Computed values

- Sr3SnS4 (Cmc21): DFT-HSE06 calculated least direct gap 1.62 eV
- InAlO3 (R3c): DFT-HSE06 calculated least direct gap 4.12 eV
- monoclinic K2PdSeS (C2/m): DFT-HSE06 calculated least direct gap 2.25 eV
- rhombohedral Na2Ge(BO3)2 (R-3m): DFT-HSE06 calculated least direct gap 4.04 eV
- 2H-NaTaS2: DFT-r2SCAN calculated least direct gap 1.59 eV
- rhombohedral Cu3Ga4AsSe6 (R3): DFT-HSE06 calculated least direct gap 1.36 eV
- beta-SnSe: DFT-HSE06 calculated least direct gap 0.71 eV; vs expt.: SnSe (orthorhombic layered Pmcn, Pnma): smallest direct gap 1.05 eV (300 K, polarised white-light reflection/transmission)
- trigonal Po2TeO6 (P-3m1): DFT-HSE06 calculated least direct gap 2.55 eV
- tetragonal TlHgI (P4/nmm): DFT-HSE06 calculated least direct gap 2.54 eV, density 6.33 g/cm³
- tetragonal NaMgP (P4/nmm): DFT-HSE06 calculated least direct gap 2.43 eV
- monoclinic AlSeBr (P2_1/c): DFT-HSE06 calculated least direct gap 4.58 eV
- triclinic CsBiSbF7 (P1): DFT-HSE06 calculated least direct gap 5.40 eV